Computed values

formula, symmetry, functional, cell volume per atom [A^3/atom], measured
hexagonal CsMgCl3, P6_3/mmc, PET-OMat-S (machine-learned potential), 30.1, -
MgZnCl4, P2/m, PBE+D3(BJ), 21.6, -
trigonal Tl2TiF6, P-3m1, r²SCAN, 16.1, -
orthorhombic NbPt2, Immm, PBEsol, 15.5, volume = 15.60 Å³/atom (diffraction)
tetragonal Ga3P2As, I-4m2, LDA, 20.3, -
W3MoTe4Se4, Pm, PBE+D3(BJ), 22.4, -
tetragonal Si2CGe, I-42d, r²SCAN+D3(BJ), 14.8, -
orthorhombic CrB4, Immm, PBEsol, 7.3, "volume = 7.48 Å³/atom (293 K, diffraction)"
tetragonal SnGeO4, P-42_1m, PBEsol, 10.8, -
ferroelectric LiNbO3, R3c, SevenNet-l3i5 (machine-learned potential), 11.1, "volume = 10.62 Å³/atom (293 K, diffraction)"
orthorhombic In2AlGaP3As, Pmm2, MACE-MPA-0 (machine-learned potential), 24.3, -
rhombohedral Nb2CN, R-3m, PET-OMAD-S (machine-learned potential), 10.8, -